Task: estimate the PW91 result for Hf2ZrCN2 (space group Imm2).
Answer: volume 12 Å³/atom

Q: What does non-SCC DFTB (tight binding) give for orthorhombic tridymite (SiO2) (space group C2221) (under biaxial strain of -2% in the (001) plane)?
A: The volume is 13 Å³/atom.
In experiments on unstrained SiO2 (C2221), the volume is 15.08 Å³/atom (diffraction).

Task: estimate the GGA-PBEsol result for TaVCN (space group P31m) (+0.75% [11-20] uniaxial strain).
Answer: volume 10 Å³/atom

Task: estimate the rSCAN result for ZnSiN2 (space group P3m1).
Answer: volume 10 Å³/atom